Task: estimate the r2SCAN+rVV10 result for VO(AsO4) (space group P42/mbc).
Answer: V/N 13.1 Å³/atom
Measurements on VO(AsO4) (P21/c) find a volume of 11.92 Å³/atom (298 K, diffraction).

Task: estimate the r2SCAN+rVV10 result for the (120) surface of Ra3SiO (space group Pnma).
Answer: E_surf 0.62 J/m^2